Simulation summary

Task: estimate the r2SCAN result for BeI2 (beryllium iodide) (space group I41/acd).
Answer: E_f -0.67 eV atom⁻¹
As measured, BeI2 (phase not stated) has a formation enthalpy of -189 kJ/mol, or -0.653 eV/atom (298 K).

Q: What does PBE+U give for FeOCl (ferric oxychloride) (space group Pmmn) (remark: from a calculation that gave no moduli)?
A: The elastic stiffness constant C11 is 120 GPa, the elastic stiffness constant C12 is 40.6 GPa, the elastic stiffness constant C13 is 1.1 GPa, the elastic stiffness constant C33 is 2.7 GPa, the elastic stiffness constant C44 is 0.4 GPa and the elastic stiffness constant C66 is 45.1 GPa.

Task: estimate the r2SCAN+D4 result for C1b MnPtSn.
Answer: length of lattice vector a 6.188 angstrom
Experiment gives it a = 6.263 Å (diffraction).

Q: What does LDA give for SrB4O7 (strontium tetraborate) (space group Pmn21)?
A: The volume per atom is 8.1 Å³/atom.
When it is measured, the volume is 8.37 Å³/atom (diffraction).

Task: estimate the r2SCAN+D4 result for β-GeS2 (space group P21/c).
Answer: length of lattice vector a 6.736 angstrom, b 16.153 angstrom, length of lattice vector c 11.537 angstrom and crystallographic angle β 90.83 deg
Experiment gives it a = 6.695, b = 16.037, c = 11.423 Å (monoclinic layered, single crystal, 300 K, single-crystal X-ray diffraction, on the paper's own axes).

Q: What does vdW-DF2 give for TiBr4 (space group Pa-3)?
A: The length of lattice vector a is 11.456 angstrom.
In the lab, TiBr4 (Pa-3) shows a = 11.27 Å (D1_1 (SnI4 type), diffraction).

Q: What does r2SCAN0 give for orthorhombic aluminum tungstate?
A: The calculated direct gap E_g^dir is 7.45 eV.

Q: What does B3LYP give for antifluorite lithia?
A: The length of lattice vector a is 4.582 angstrom.
Measurements on Li2O (Fm-3m) find a = 4.62 Å (fluorite, X-ray diffraction).

Q: What does PBE+D3 give for chalcopyrite copper indium telluride?
A: The bulk elastic modulus is 49 GPa.
In the lab, it shows a bulk modulus of 36 GPa (chalcopyrite).

Task: estimate the optB88-vdW result for tetragonal BTO (space group P4mm).
Answer: volume per atom 13.1 Å³/atom
As measured, it has a volume of 12.85 Å³/atom (diffraction).

Task: estimate the B3LYP result for Zn2MoO4(SeO3) (space group P21) (remark: it relaxed far from the starting structure).
Answer: length of lattice vector a 5.297 angstrom, b 9.262 angstrom, length of lattice vector c 7.389 angstrom and crystallographic angle β 92.20 deg

Task: estimate the RPBE result for paraelectric SbSI (space group Pnma) (remark: it relaxed far from the starting structure).
Answer: volume per atom 48.6 Å³/atom
In experiments on it, the volume is 29.73 Å³/atom (diffraction).